Computed values

When Ni<sub>5</sub>Cu<sub>7</sub> in P3m1 (+2.4% biaxial strain in the (0001) plane, other dimensions held) is calculated with MEAM (force field), the energy relative to the unstrained structure is 14.63 meV per atom and the mean in-plane normal stress in the tension-positive convention is 7.963 GPa. We ran DFT-PBEsol on Na<sub>2</sub>BaSrB<sub>2</sub>O<sub>6</sub> in C2/m (C2/m order with 40% unlike pairs) and found that its atomic volume is 12.8 Å^3/atom. We ran DFT (LDA) on As<sub>2</sub>Te<sub>5</sub> in C2/m and found that its computed E<sub>gap</sub> is 0.00 eV. When Mn<sub>2</sub>Ni<sub>4</sub>PtPd in Pmmm is calculated with DFT-r2SCAN, the atomic volume is 12.5 Å^3/atom. When Co<sub>2</sub>Pt<sub>2</sub>PdNi in P4mm (+0.75% biaxial strain in the (001) plane) is calculated with mBEEF, the net magnetization is 1.02 Bohr magnetons per atom. When HgTe in P3221 (-3.6% uniaxial strain along [0001]) is calculated with DFT-PBEsol, the median optical transition energy E<sub>med</sub> is 2.192 eV, the energy relative to the unstrained structure is 4.293 meV per atom and the σ<sub>uniaxial</sub> (tensile > 0) is -1.229 GPa. We ran DFT-PBEsol on VMnIrRh in Pmmm (remark: doubtful; without LO-TO splitting) and found that its highest Γ-point phonon frequency is 246 cm^-1. When chalcopyrite cadmium germanium diarsenide (-3.6% biaxial strain in the (100) plane) is calculated with B3LYP, the computed min. direct gap is 0.728 eV. In experiments on unstrained CdGeAs2 (I-42d), the band gap is 0.53 eV. We ran LC-ωPBE on C<sub>18</sub>H<sub>12</sub>F<sub>4</sub> in P-1 and found that its computed min. direct gap is 6.768 eV. When SeS<sub>2</sub> (selenium disulphide) in R-3m is calculated with RPA@r2SCAN, the enthalpy of formation is 0.29 eV per atom. When Y2C electride in R-3m (-1.5% biaxial strain in the (10-10) plane) is calculated with DFT-r2SCAN, the atomic volume is 22.6 Å^3/atom. In experiments on unstrained Y2C (R-3m), the volume is 22.71 Å³/atom (diffraction). When MnAl<sub>12</sub> in Im-3 (-0.75% uniaxial strain along [111]) is calculated with DFT-PBEsol, the DOS near E<sub>F</sub> (about ±0.4 eV) is 0.295 states/eV per atom, the energy relative to the unstrained structure is 0.497 meV per atom and the σ<sub>uniaxial</sub> (tensile > 0) is -1.336 GPa.